wurtzite zinc monosulfide [#186], -2% (0001) biaxial strain by PBEsol => polycrystalline longitudinal sound velocity 5.549 km s⁻¹, v_t (polycrystal) 2.798 km s⁻¹, elastic Debye temperature θ_D 352.1 K [lab value: unstrained ZnS (F-43m): transverse speed of sound 2.78 km/s (from the shear modulus and density); unstrained ZnS (sphalerite, F-43m): longitudinal speed of sound 5.31 km/s; unstrained ZnS (zincblende, F-43m): Debye temperature 300 K (300 K)]
α-elemental tin [#227], -0.8% (110) biaxial strain by PBEsol => polycrystalline longitudinal sound velocity 3.593 km s⁻¹, v_t (polycrystal) 1.970 km s⁻¹, elastic Debye temperature θ_D 200.6 K [lab value: unstrained Sn (I41/amd): longitudinal speed of sound 3320 m/s (298 K, rolled), transverse speed of sound 1.67 km/s (polycrystal, 295 K); unstrained Sn (gray, Fd-3m): Debye temperature 210 K (calorimetric, low-temperature limit)]
CoAsS (cobalt arsenide sulfide) [#198] by PET-OMAD-S (machine-learned potential) => polycrystalline longitudinal sound velocity 6.558 km s⁻¹, v_t (polycrystal) 3.958 km s⁻¹, elastic Debye temperature θ_D 542.0 K
CsCl-type ruthenium monosilicide by PBEsol => polycrystalline longitudinal sound velocity 7.099 km s⁻¹, v_t (polycrystal) 3.703 km s⁻¹, elastic Debye temperature θ_D 534.0 K
rock salt rubidium chloride by PBE => polycrystalline longitudinal sound velocity 3.025 km s⁻¹, v_t (polycrystal) 1.694 km s⁻¹, elastic Debye temperature θ_D 167.7 K [lab value: longitudinal speed of sound 3.08 km/s (298 K), transverse speed of sound 1.653 km/s (rock salt, 300 K, Hill average of single-crystal elastic constants, ultrasonic pulse), Debye temperature 168 K (rocksalt, calorimetric, low-temperature limit)]
intermetallic NaZn2 [#227] by PET-OMAD-S (machine-learned potential) => polycrystalline longitudinal sound velocity 3.825 km s⁻¹, v_t (polycrystal) 2.169 km s⁻¹, elastic Debye temperature θ_D 274.8 K
beta-strontium dibromide by PET-OMAD-S (machine-learned potential) => polycrystalline longitudinal sound velocity 3.255 km s⁻¹, v_t (polycrystal) 1.601 km s⁻¹, elastic Debye temperature θ_D 167.8 K
MgAgSb [F-43m] by PET-OMAD-S (machine-learned potential) => polycrystalline longitudinal sound velocity 3.632 km s⁻¹, v_t (polycrystal) 1.564 km s⁻¹, elastic Debye temperature θ_D 186.2 K [lab value: MgAgSb (I-4c2): transverse speed of sound 1.715 km/s; MgAgSb (phase not stated): longitudinal speed of sound 3708 m/s (polycrystal)]
intermetallic Ti3RuOs2 [#164] by PBEsol => polycrystalline longitudinal sound velocity 5.992 km s⁻¹, v_t (polycrystal) 3.306 km s⁻¹, elastic Debye temperature θ_D 452.3 K
B2NP [#115], -0.5% (001) biaxial strain by PBEsol => polycrystalline longitudinal sound velocity 12.75 km s⁻¹, v_t (polycrystal) 8.120 km s⁻¹, elastic Debye temperature θ_D 1304 K
AlBNP [#156], -0.5% uniaxial strain parallel to [1-100] by PBEsol => polycrystalline longitudinal sound velocity 10.41 km s⁻¹, v_t (polycrystal) 6.179 km s⁻¹, elastic Debye temperature θ_D 905.3 K
AlSb (aluminium antimonide) [#216], P = 6 GPa by PET-OMAD-S (machine-learned potential) => polycrystalline longitudinal sound velocity 4.928 km s⁻¹, v_t (polycrystal) 2.397 km s⁻¹, elastic Debye temperature θ_D 269.0 K [lab value: AlSb (F-43m) at ambient pressure: longitudinal speed of sound 4.85 km/s (298 K), transverse speed of sound 2.84 km/s, Debye temperature 292 K]
Sc2GaN3 [I4/mmm], -1.5% uniaxial strain along [001] by PBEsol => polycrystalline longitudinal sound velocity 8.845 km s⁻¹, v_t (polycrystal) 5.279 km s⁻¹, elastic Debye temperature θ_D 791.9 K
antiperovskite Ca3NSb, +3.6% uniaxial strain parallel to [001] by PBEsol => polycrystalline longitudinal sound velocity 5.736 km s⁻¹, v_t (polycrystal) 3.660 km s⁻¹, elastic Debye temperature θ_D 423.1 K
Heusler ZrCu2Al [Fm-3m] by PET-OMAD-S (machine-learned potential) => polycrystalline longitudinal sound velocity 5.077 km s⁻¹, v_t (polycrystal) 2.363 km s⁻¹, elastic Debye temperature θ_D 323.5 K
rock-salt SrS [Fm-3m] by PBE => polycrystalline longitudinal sound velocity 5.066 km s⁻¹, v_t (polycrystal) 3.008 km s⁻¹, elastic Debye temperature θ_D 327.5 K
zinc-blende BP [F-43m], -1.5% biaxial strain in the (001) plane by PBEsol => polycrystalline longitudinal sound velocity 11.53 km s⁻¹, v_t (polycrystal) 7.397 km s⁻¹, elastic Debye temperature θ_D 1078 K [lab value: unstrained BP (F-43m): Debye temperature 985 K]
rock-salt CaS [Fm-3m], +1.6% biaxial strain in the (001) plane by PBEsol => polycrystalline longitudinal sound velocity 6.427 km s⁻¹, v_t (polycrystal) 3.894 km s⁻¹, elastic Debye temperature θ_D 451.0 K
Si7Ge [#215] by PBEsol => polycrystalline longitudinal sound velocity 7.889 km s⁻¹, v_t (polycrystal) 4.683 km s⁻¹, elastic Debye temperature θ_D 565.8 K
intermetallic AuCu2 [#227] by PET-OMAD-S (machine-learned potential) => polycrystalline longitudinal sound velocity 3.981 km s⁻¹, v_t (polycrystal) 1.765 km s⁻¹, elastic Debye temperature θ_D 251.6 K
rock salt barium monoselenide by PET-OMAD-S (machine-learned potential) => polycrystalline longitudinal sound velocity 3.617 km s⁻¹, v_t (polycrystal) 2.012 km s⁻¹, elastic Debye temperature θ_D 203.3 K
B3 beryllium selenide, -1.2% uniaxial strain parallel to [110] by PBEsol => polycrystalline longitudinal sound velocity 5.953 km s⁻¹, v_t (polycrystal) 3.526 km s⁻¹, elastic Debye temperature θ_D 454.5 K
magnesium zinc oxide MgZn2O3 [#119], +3% uniaxial strain parallel to [001] by PBEsol => polycrystalline longitudinal sound velocity 6.316 km s⁻¹, v_t (polycrystal) 2.936 km s⁻¹, elastic Debye temperature θ_D 431.6 K
indium aluminum phosphide InAlP2 [#156], -3% (0001) biaxial strain by PBEsol => polycrystalline longitudinal sound velocity 5.983 km s⁻¹, v_t (polycrystal) 3.083 km s⁻¹, elastic Debye temperature θ_D 368.1 K